Hf1 N6 Y5 (C2/m, monoclinic) by r2SCAN+D3(BJ)-ATM+SOC (remark: doubtful: it includes the strain energy of another functional's geometry) → ΔE_f -2.1 eV atom⁻¹
Ag1 V7 (I4/mmm, tetragonal) by PET-OMAD-S (machine-learned potential) → ΔE_f 0.1 eV atom⁻¹
Hf3Nb3Ge2Si (P-62m) by PBEsol → ΔE_f -0.5 eV atom⁻¹
In1 Ni3 (I4/mmm, tetragonal) by PBEsol → ΔE_f -0.1 eV atom⁻¹ [measured: In1 Ni3 (P63/mmc): formation enthalpy = -46.93 kJ/mol, or -0.1216 eV/atom (298.15 K, experimental value quoted from Schmid)]
A15 Zr3Sn (Pm-3n, cubic) by PBEsol → ΔE_f -0.4 eV atom⁻¹
As3 Ga4 In1 P2 (Imm2, orthorhombic) by PET-MAD-S 1.6 (machine-learned potential) → ΔE_f -0.4 eV atom⁻¹
Br1 Cl3 Cs1 Fr3 (Amm2, orthorhombic) by mBEEF → ΔE_f -2.2 eV atom⁻¹
La3 Ni1 Rh2 Sn3 (P-62m, hexagonal) by PBEsol → ΔE_f -0.8 eV atom⁻¹
Cu4Zn3 (Immm) by PBEsol → ΔE_f -0.1 eV atom⁻¹
Ba4 Bi1 Br1 Te2 (I4/mmm, tetragonal) by WC → ΔE_f -1.6 eV atom⁻¹
Ge4 La5 (C2/m, monoclinic) by PBEsol → ΔE_f -0.8 eV atom⁻¹
Hg1 S6 Zn5 (P1, triclinic) by LDA (remark: doubtful: it includes the strain energy of another functional's geometry) → ΔE_f -0.6 eV atom⁻¹
Au6 Bi1 Ni1 (P4/mmm, tetragonal) by HSE06 → ΔE_f 0.1 eV atom⁻¹
F6 In2 Ti1 (P-3m1, trigonal) by WC → ΔE_f -2.8 eV atom⁻¹
Ca2Nb2O7 (P21) by MACE-MPA-0 (machine-learned potential) → ΔE_f -3.0 eV atom⁻¹ [measured: formation enthalpy = -3.153 eV/atom (298.15 K)]
H6 Rh1 Sr1 (R-3m, rhombohedral) by SevenNet-0 (machine-learned potential) → ΔE_f -0.3 eV atom⁻¹